{"formula": "CdZn2SeTe2", "sg": "Cm, #8", "case": "+2.4% (010) biaxial strain, out-of-plane dimension fixed", "xc": "vdW-DF2", "electron band mass [m_e]": 0.04}
{"formula": "InLiO", "sg": "Pmmm, #47", "case": "at 9 gigapascals", "xc": "WC", "atomic volume [Å³ per atom]": 12.2}
{"formula": "YIn2N3", "sg": "Immm, #71", "case": "at the lattice parameters of YSc2N3", "xc": "PBEsol", "θ_D from elastic constants [K]": 551.5}
{"formula": "Li4SiGeO6", "sg": "Cm", "case": "+1.2% uniaxial strain along [001]", "xc": "PBEsol", "length of lattice vector a [angstrom]": 5.407, "b lattice parameter [angstrom]": 9.477, "cell parameter along the c axis [angstrom]": 4.816, "ρ_calc [g/cm^3]": 3.021, "⟨d_NN⟩ [angstrom]": 1.757, "shortest Si–neighbor distance in the first coordination shell [angstrom]": 1.609}
{"formula": "γ-germanium telluride", "observed": "GeTe (Fm-3m): volume 26.81 Å³/atom (diffraction)", "xc": "rev-vdW-DF2", "atomic volume [Å³ per atom]": 27.0}
{"formula": "Sc3InN4", "sg": "R-3m, #166", "case": "under uniaxial strain of -1.5% in the [0001] direction", "xc": "PET-MAD-S 1.6 (machine-learned potential)", "strain energy per atom [meV per atom]": 2.886, "uniaxial stress σ (positive in tension) [GPa]": -5.470}
{"formula": "Na3SbS3", "sg": "R3c", "xc": "PET-OMAD-S (machine-learned potential)", "formation energy from the elements [eV per atom]": -0.88}
{"formula": "ZrPtS4", "sg": "P2/m", "xc": "PBE+D3(BJ)", "atomic volume [Å³ per atom]": 19.6}
{"formula": "Cu3TeS3Cl", "sg": "R3m, #160", "case": "+2% (0001) biaxial strain", "xc": "PBEsol", "remark": "doubtful", "direction-averaged hole mass m_h (harmonic mean) [m_e]": 0.665}
{"formula": "IrSnO4", "sg": "Cmmm", "case": "+3% biaxial strain in the (100) plane", "xc": "PBE", "remark": "doubtful", "strain energy per atom [meV per atom]": 30.89}
{"formula": "Cs2AuSbBr6", "sg": "P4/mmm, #123", "case": "at the lattice parameters of Cs2AuSbI6", "xc": "PBEsol", "⟨d_NN⟩ [angstrom]": 3.069, "average distance from the Br site to its 2 nearest neighbors [angstrom]": 2.950}
{"formula": "Sb3N5", "sg": "Cmcm, #63", "xc": "revPBE", "remark": "without LO-TO splitting", "highest optical phonon frequency at Γ [cm-1]": 803}
{"formula": "MgCdZn2O4", "sg": "Amm2", "case": "-1% uniaxial strain along [100]", "xc": "MACE-MPA-0 (machine-learned potential)", "strain energy per atom [meV per atom]": 0.434, "uniaxial stress σ (positive in tension) [GPa]": -0.988}
{"formula": "KBiHf2O6", "sg": "P4/mmm, #123", "xc": "PBE", "electron band mass [m_e]": 0.46}
{"formula": "platinum", "sg": "Fm-3m, #225", "observed": "volume 15.09 Å³/atom (diffraction)", "xc": "GFN1-xTB (tight binding)", "atomic volume [Å³ per atom]": 17.3}
{"formula": "RuCo3Si8", "sg": "R-3m, #166", "case": "at 5 gigapascals", "xc": "PBE", "calculated band gap [eV]": 0.00}